DFT results

Calculations on Al<sub>2</sub>LaO<sub>6</sub>Sc [R32] with revPBE yield a calculated band gap of 3.8 eV. Calculations on Au<sub>2</sub>In<sub>3</sub>Pd [R3m] with SCAN yield a calculated band gap of 0.0 eV. Calculations on Sn2S3Se [P21/m] with HSE06 yield a calculated band gap of 1.5 eV. Calculations on O<sub>2</sub>Si [C2] (external pressure of 2.5 GPa) with HSE06@PBE yield a calculated band gap of 7.6 eV. As measured, O2Si (amorphous, fused silica) at ambient pressure has a band gap of 9.0 eV (298 K). With HSE06@PBE, we obtain for GaAlO3 [R3] (+0.75% biaxial strain in the (0001) plane) a calculated band gap of 5.2 eV. Experimentally, GaAlO3 (alloy, R-3c) has a band gap of 6.45 eV (film, XPS energy-loss onset). With PBEsol, we obtain for LiSb<sub>3</sub>Se<sub>8</sub> [P2<sub>1</sub>/c] (external pressure of 3 GPa) a calculated band gap of 0.0 eV. With AM05, we obtain for HfMgO<sub>5</sub>Ti [Amm2] (biaxial ε<sub>∥</sub> = -3%, (100) plane) a calculated band gap of 3.1 eV. Calculations on YInN2 [P4/mmm] (-1% biaxial strain in the (001) plane) with r2SCAN yield a calculated band gap of 0.0 eV. Calculations on GeSi4C5 [R3m] (+1.5% biaxial strain in the (0001) plane) with GFN1-xTB (tight binding) yield a calculated band gap of 2.2 eV. With HSE06@PBE, we obtain for SnGeSi2O8 [Pm] a calculated band gap of 4.2 eV. With WC, we obtain for LuVO4 [P21] a calculated band gap of 1.7 eV. When LuVO4 (I41/amd) is measured, the band gap is 3.8 eV (single crystal). With PBE, we obtain for Bi<sub>3</sub>In<sub>2</sub>Sb [P-6m2] (biaxial ε<sub>∥</sub> = +1.5%, (10-10) plane) a calculated band gap of 0.0 eV. Calculations on CoFe [Cmme] with PBE yield a calculated band gap of 0.0 eV. Experiment gives CoFe (phase not stated) a band gap of 0 eV (metallic, no gap). Calculations on W5Co2MnNi2 [P4/mmm] with PBE yield a calculated band gap of 0.0 eV. With PBE, we obtain for tetragonal PbTiO3 [P4mm] (+2% biaxial strain in the (001) plane, other dimensions held) a calculated band gap of 1.6 eV. Calculations on ordered W<sub>0.5</sub>Mo<sub>0.5</sub>Se<sub>0.25</sub>Te<sub>1.75</sub> [P3m1] (biaxial ε<sub>∥</sub> = +2%, (0001) plane) with rev-vdW-DF2 yield a calculated band gap of 0.2 eV.